Calculated properties

formula  symmetry  case  theory  V/N [Å3/atom]  observed
potassium telluride  Fm-3m  -  r²SCAN  45.7  volume 45.15 Å³/atom (diffraction)
lithium bismuth titanium oxide LiBiTi2O6  R3  +2% (0001) biaxial strain  r²SCAN  11.8  -
iron monoantimonide  Cmcm  -1.6% (001) biaxial strain  PBEsol  16.5  -
hexagonal lithium antimonide  P6_3/mmc  at 3 GPa  PBE+D3  17.6  Li3Sb (P63/mmc) at ambient pressure: volume 19.88 Å³/atom (diffraction)